Li3MnPtO6 in C2, monoclinic by DFT-HSE06 → calculated band gap 0.74 eV
Cs2Lu2Sb2S in I4/mmm, tetragonal by DFT-HSE06 → calculated band gap 0.00 eV
Li3Mg2SbO6 in C2/m by DFT-HSE06 → calculated band gap 5.70 eV
NaAg2IrCl8 in P2/m, monoclinic by DFT-HSE06 → calculated band gap 0.00 eV
Fr2TlCeF6 in Fm-3m, cubic by DFT-HSE06 → calculated band gap 3.76 eV
Cu6MnO8 in Fm-3m, cubic by r2SCAN+U → calculated band gap 0.00 eV
Ba2SrSeO6 in Fm-3m by DFT-HSE06 → calculated band gap 4.57 eV
MnGe4Se5 in I4 by DFT-HSE06 → calculated band gap 1.08 eV
SrBiSe2F in P4/nmm by DFT-HSE06 → calculated band gap 1.00 eV
BaPbO2 in P2_1/c, monoclinic by DFT-HSE06 → calculated band gap 2.88 eV
TiMn6Al6 in Imm2, orthorhombic by DFT-r2SCAN → calculated band gap 0.00 eV
SrV(PO4)2 in P-1 by DFT-HSE06 → calculated band gap 3.23 eV
CaMnO3 in Pnma by DFT-HSE06 → calculated band gap 2.55 eV [experiment: optical gap 1.55 eV (at room temperature, from the onset of optical conductivity)]
SrGeP2 in C2/c by DFT-HSE06 → calculated band gap 1.60 eV
Pr5Sn4 in Pnma, orthorhombic by DFT-r2SCAN (remark: 4f levels left out) → calculated band gap 0.00 eV
ordered Cd0.25Zn0.75O in Pmn2_1, orthorhombic by DFT-HSE06 → calculated band gap 1.99 eV [experiment: Cd0.25Zn0.75O (alloy, P63mc): band gap 2.46 eV (film, near-band-edge luminescence)]
CsGaBiH in P3m1, trigonal by DFT-HSE06 → calculated band gap 0.34 eV
Ba3Ce2ThBi6 in C2/m, monoclinic by DFT-HSE06 → calculated band gap 0.00 eV
Ba5AlIr2O11 in Pnma by DFT-HSE06 → calculated band gap 1.40 eV
CsAu(IO3)4 in C2, monoclinic by DFT-r2SCAN → calculated band gap 2.59 eV [experiment: band gap 2.6 eV]
C7H13BCl3NTi in P2_1, monoclinic by r2SCAN+rVV10 → calculated band gap 2.01 eV
Rb2PtC2 in P-3m1, trigonal by DFT-HSE06 → calculated band gap 1.79 eV
marcasite-type OsTe2 by DFT-HSE06 → calculated band gap 1.12 eV
Sc3CuO in P4/mbm by DFT-r2SCAN → calculated band gap 0.00 eV